First-principles data

formula & symmetry & system & experiment & method & remark & result \\
\hline
wurtzite magnesium telluride & - & - & - & PET-MAD-S 1.6 (machine-learned potential) & - & mean lattice thermal conductivity at 300 K 13.70 W/(m K); lattice thermal conductivity across the c axis at 300 K 12.80 W/(m K); lattice thermal conductivity along the c axis at 300 K 15.50 W/(m K); mean lattice thermal conductivity at 300 K with a single isotope of each element 14.28 W/(m K) \\
tetragonal Pd$_3$W & I4/mmm, No. 139 & pressurized to 5 GPa & - & MS2 & - & density of states within about 0.2 eV of the Fermi level 0.632 states/eV per atom; mean Fermi velocity 3.966 10⁵ m/s \\
tetragonal In$_2$Fe$_2$LaB & P4/mmm, No. 123 & - & - & HSE06 & - & volume 17 Å³ per atom \\
trigonal Hf$_3$S$_2$Se$_2$Te$_2$ & P3m1, No. 156 & (0001)-plane biaxial strain: -2.25% & - & rVV10 & without LO-TO splitting & highest zone-center phonon 292 cm⁻¹ \\
rhombohedral IrKS$_2$ & R3m, No. 160 & -1.5% axial strain in the [0001] direction & - & PBEsol & without LO-TO splitting & highest zone-center phonon 346 cm⁻¹ \\
monoclinic AuNaS$_2$ & C2/m, No. 12 & - & - & HSE06 & doubtful: it includes the strain energy of another functional's geometry & formation energy -0.5 eV per atom \\
rhombohedral aluminum carbide & - & - & volume = 11.42 Å³/atom (diffraction) & r2SCAN-L & - & volume 11 Å³ per atom \\
monoclinic Al$_4$W$_3$Nb & Pm, No. 6 & at the lattice parameters of Ti$_3$NbAl$_4$ & - & HSE12+SOC & - & density of states within about 0.2 eV of the Fermi level 0.360 states/eV per atom \\
orthorhombic AuRbS & Cmcm, No. 63 & - & - & PBEsol+D3(BJ) & - & formation energy -0.8 eV per atom \\
hexagonal CuCNO & P6$_3$mc, No. 186 & - & - & TASK & doubtful & hole mass (harmonic mean over directions) 2.147 m_e \\
rhombohedral Zn$_4$BeS$_3$Se$_2$ & R3m, No. 160 & - & - & r²SCAN & - & electron effective mass 0.19 electron masses \\
Ta2O5 & Cmmm & +0.8% biaxial strain in the (010) plane & - & PBEsol & - & energy relative to the unstrained cell 2.829 meV/atom; mean in-plane stress, positive in tension 4.064 GPa \\
rhombohedral HgCd$_4$STe$_4$ & R3m, No. 160 & - & - & PET-OMAD-S (machine-learned potential) & - & formation energy -0.3 eV per atom \\
cubic Zn$_6$Ir & Fm$\bar{3}$m, No. 225 & - & - & AM05 & - & density of states within about 0.2 eV of the Fermi level 0.305 states/eV per atom \\
wurtzite beryllium sulfide & P6$_3$mc, No. 186 & - & - & HSEsol & - & calculated smallest direct gap 6.162 eV \\
TiAu5 & Cmmm & at 20 GPa & - & r²SCAN & - & density of states within about 0.2 eV of the Fermi level 0.512 states/eV per atom; spin polarisation near the Fermi level 24.22 %; largest spin moment on one atom 0.702 μB \\